Computed values

Within LDA, Ga<sub>3</sub>P<sub>2</sub>As [P3m1, no. 156] (under uniaxial strain of +1.5% in the [0001] direction) is found to have a V/N of 21 Å³/atom.
Li<sub>3</sub>Bi [P6<sub>3</sub>/mmc, no. 194] (under uniaxial strain of -1.6% in the [0001] direction) was studied in PBE, where its directionally averaged hole effective mass (harmonic mean) equals 0.242 m_0, its strain energy per atom equals 1.356 meV atom⁻¹ and its σ (uniaxial, tension positive) equals -1.110 GPa.
Within revPBE, ReIrCu2N6 [R-3] (at 4 GPa) is found to have a DOS within ~0.2 eV of E<sub>F</sub> of 0.635 states/eV per atom.
InGa<sub>3</sub>Sb<sub>4</sub> [I-42m, no. 121] (Fmm2 site ordering) was studied in PET-OMat-S (machine-learned potential), where its V/N equals 32 Å³/atom.
Within PBEsol, SrFe<sub>2</sub>P<sub>4</sub>O<sub>14</sub> [P-1, no. 2] ((001) plane strained biaxially by -1.5%) (remark: not the ground state) is found to have a lattice constant a of 4.745 Å, a lattice parameter b of 7.039 Å, a lattice parameter c of 7.959 Å, a ρ<sub>calc</sub> of 3.581 g cm⁻³, a mean nearest-neighbour distance of 1.614 Å and a minimum distance from Fe to its nearest neighbors of 1.936 Å. Measurements on SrFe2P4O14 (P-1) find a = 4.795, b = 7.108, c = 7.83 Å (diffraction, on the paper's own axes).
A15 V3Ge [Pm-3n] (+1.5% uniaxial strain along [001], other dimensions held) was studied in PBE, where its calculated E<sub>gap</sub> equals 0.0 eV. Measurements on unstrained V3Ge (Pm-3n) find a band gap of 0 eV (a metal, no gap).
Li<sub>4</sub>Na<sub>2</sub>HgPb [P4/mmm, no. 123] was studied in SCAN, where its V/N equals 20 Å³/atom.
Within PBE, Hg3SeTe2 [P3m1] is found to have a bulk elastic modulus of 36 GPa.
Within r2SCAN, Sr<sub>3</sub>CdMn<sub>4</sub>O<sub>8</sub> [Pmmm, no. 47] is found to have a largest atomic spin magnetic moment of 3.890 Bohr magnetons.
Gd<sub>3</sub>SnC [Pm-3m, no. 221] (lattice parameters set to Gd<sub>3</sub>AlC values) was studied in PBE, where its largest atomic spin magnetic moment equals 6.855 Bohr magnetons.
Pb<sub>2</sub>ZrTiO<sub>6</sub> [Pmm2, no. 25] ((010) plane strained biaxially by +0.75%) was studied in PBEsol, where its V/N equals 14 Å³/atom.
An atomically thin sheet of MoSSe was studied in vdW-DF-C09 (remark: doubtful), where its valence band maximum below the vacuum level equals 5.6 eV.